Computed values

Within PBEsol, orthorhombic aluminum tetraoxycarbide (space group #36) (-1% biaxial strain in the (001) plane) (remark: doubtful) is found to have a hole mass (harmonic mean over directions) of 5.062 m_e.
carbon dioxide-III (space group #64) (at 2 GPa) was studied in BEEF-vdW (remark: without LO-TO splitting), where its highest zone-center phonon frequency equals 2373 cm-1. Experimentally, CO2 (alpha-CO2 (cubic), Pa-3) has a highest zone-centre phonon of 2344 cm⁻¹ (film, 65 K, infrared transmission spectroscopy).
Within BEEF-vdW, tetragonal Ta-Ru-Zn compound Ta₈Ru₃Zn (space group #123) is found to have a volume of 16.9 Å³/atom.
monoclinic zirconium hafnium vanadium nitride (Zr₄HfVN₆) (space group #12) was studied in PBEsol, where its bulk modulus equals 162 GPa.
langasite-type Ca₃Al₃Si₂TaO₁₄ was studied in HSE06, where its computed band gap equals 6.41 eV.
trigonal TiSi₃VC₅ (space group #156) (on the lattice of TiSi3TaC5) was studied in PBEsol, where its net magnetic moment equals 0.03 μB/atom.
Within PET-MAD-S 1.6 (machine-learned potential), NaCl-type indium phosphide (-0.5% biaxial strain in the (001) plane) is found to have a volume of 20.5 Å³/atom. In the lab, unstrained InP (F-43m) shows a volume of 25.03 Å³/atom (diffraction).
Within TASK, rhombohedral LaClAt₂ (space group #160) is found to have a computed band gap of 2.76 eV.
Within rSCAN, SnPt2S2Se4 (space group P3m1) is found to have a computed band gap of 0.00 eV.
Within r2SCAN, LaCoSi2 (space group Cmcm) is found to have a lattice constant a of 4.233 Å, a lattice constant b of 16.55 Å, a lattice constant c of 4.084 Å, a density of 5.895 g/cm³ and a mean distance to the nearest neighbour of 2.501 Å.
Within PBEsol+DMFT, layered perovskite Sr2MoO4 (space group I4/mmm) (+1% uniaxial strain along [001]) is found to have a computed band gap of 0.00 eV. In experiments on unstrained Sr2MoO4 (I4/mmm), the band gap is 0 eV (a metal, no gap).
Within PBEsol, ScGe3O6H3 (space group R3m) (at 1.5 GPa) is found to have a volume of 12.7 Å³/atom.
tetragonal Cr-Mn compound CrMn₈ (space group #139) was studied in r2SCAN (remark: doubtful: a missing or small moment may come from starting with too little spin, or none), where its density equals 8.575 g/cm³, its mean distance to the nearest neighbour equals 2.414 Å, its lattice constant a equals 7.401 Å, its lattice constant c equals 3.475 Å and its mean distance from the Mn site to its 12 nearest neighbours equals 2.460 Å.
Within MACE-MPA-0 (machine-learned potential), trigonal lithium magnesium zinc oxide (Li₉Mg₂ZnO₃) (space group #164) is found to have an elastic constant C44 of 23.78 GPa, a Poisson's ratio (Hill average) of 0.247, a longitudinal speed of sound in a polycrystal of 6.496 km/s, a transverse speed of sound in a polycrystal of 3.766 km/s and an elastic Debye temperature of 524.5 K.
tetragonal Sc₂MgSiN₄ (space group #121) (on the lattice of MgGa2SiN4) was studied in TASK, where its hole mass (harmonic mean over directions) equals 2.507 m_e.
Within BEEF-vdW, cubic cobalt copper oxide (Co₃CuO) (space group #221) is found to have a volume of 10.9 Å³/atom.
Within PET-OMat-S (machine-learned potential), UPd2Si2 (space group I4/mmm) is found to have a shear modulus (Hill average) of 60.42 GPa, a Young's modulus (Hill average) of 157.9 GPa, a Poisson's ratio (Hill average) of 0.307, a longitudinal speed of sound in a polycrystal of 4.674 km/s, a transverse speed of sound in a polycrystal of 2.467 km/s and an elastic Debye temperature of 319.6 K.
Within PET-MAD-S 1.6 (machine-learned potential), Cd5ZnS2Te4 (space group P3m1) is found to have a shear modulus (Hill average) of 14.73 GPa, a Young's modulus (Hill average) of 39.77 GPa, an elastic constant C11 of 67.53 GPa, an elastic constant C12 of 31.65 GPa, an elastic constant C13 of 30.42 GPa and an elastic constant C33 of 78.57 GPa.
tetragonal WAsBi (space group #139) (on the lattice of WSbBi) was studied in HSE06, where its density of states within about 0.2 eV of the Fermi level equals 0.514 states/eV per atom.
Within r²SCAN+rVV10, cubic silane (space group #217) (-0.8% biaxial strain in the (111) plane) is found to have an energy relative to the unstrained cell of 0.245 meV/atom and a mean in-plane stress, positive in tension of -0.117 GPa.
Within PBEsol, orthorhombic CoFeCrYC (space group #47) (-4.5% biaxial strain in the (001) plane, other dimensions held) is found to have a mean distance to the nearest neighbour of 2.036 Å, a shortest distance from C to its first shell of neighbours of 1.856 Å and a longest distance from C to its first shell of neighbours of 1.985 Å.
Within r²SCAN+D3(BJ), trigonal Bi₂SbTe₃ (space group #164) (-4.5% uniaxial strain along [0001]) (remark: doubtful) is found to have an energy relative to the unstrained cell of 6.369 meV/atom.
Within PBEsol, orthorhombic ruthenium cadmium phosphide (Ru₆Cd₅P) (space group #71) is found to have a formation energy of 0.24 eV/atom.
rhombohedral indium magnesium antimonide (InMgSb) (space group #160) was studied in r2SCAN, where its volume equals 27.7 Å³/atom.
cubic cesium thallium rhodium chloride (Cs₂TlRhCl₆) (space group #225) was studied in LDA, where its bulk modulus equals 32 GPa.
SrWO4 (space group P2/c) (-1.5% uniaxial strain along [001]) was studied in mBEEF, where its computed smallest direct gap equals 3.746 eV.
Within r²SCAN+rVV10, orthorhombic Ti-Nb-Mn compound Ti₃NbMn₄ (space group #69) is found to have a volume of 13.2 Å³/atom.
Within PBEsol+DMFT, AlCrRh4Ga2 (space group P4/mmm) (at 9 GPa) is found to have a computed band gap of 0.00 eV.
monoclinic GaSb₃S₃Te₃ (space group #6) was studied in r²SCAN+rVV10, where its reflectance at 589 nm equals 53.96 %, its refractive index at 589 nm equals 4.634, its extinction coefficient at 589 nm equals 2.919, its refractive index at 193 nm equals 1.194 and its extinction coefficient at 193 nm equals 1.728.
trigonal MnLaSbO₆ (space group #149) was studied in mBEEF (remark: doubtful: it includes the strain energy of another functional's geometry), where its formation energy equals -2.52 eV/atom.
Within HSE06, BaCaMn4As4 (space group Pm) is found to have a density of states within about 0.2 eV of the Fermi level of 0.196 states/eV per atom and a largest spin moment on one atom of 4.131 μB.
MnZnF4 (space group C2/c) was studied in PBEsol, where its largest spin moment on one atom equals 4.314 μB and its energy relative to the P-1 structure equals 45.50 meV/atom.